Calculated properties

compound & symmetry & system & theory & average volume per atom [Å^3/atom] & expt. \\
\hline
Hf-Nb-Mo compound HfNb$_{4}$Mo & Amm2 & - & r²SCAN & 18.2 & - \\
delafossite silver indium oxide & - & uniaxial strain ∥ [11$\bar{2}$0]: -1% & WC & 14.9 & unstrained AgInO2 (R-3m): volume 14.63 Å³/atom (diffraction) \\
CdHg2Zn2Se5 & R3m & - & PET-OMAD-S (machine-learned potential) & 26.0 & - \\
Y6AlSn & P4/mmm & - & PET-OMAD-S (machine-learned potential) & 26.5 & - \\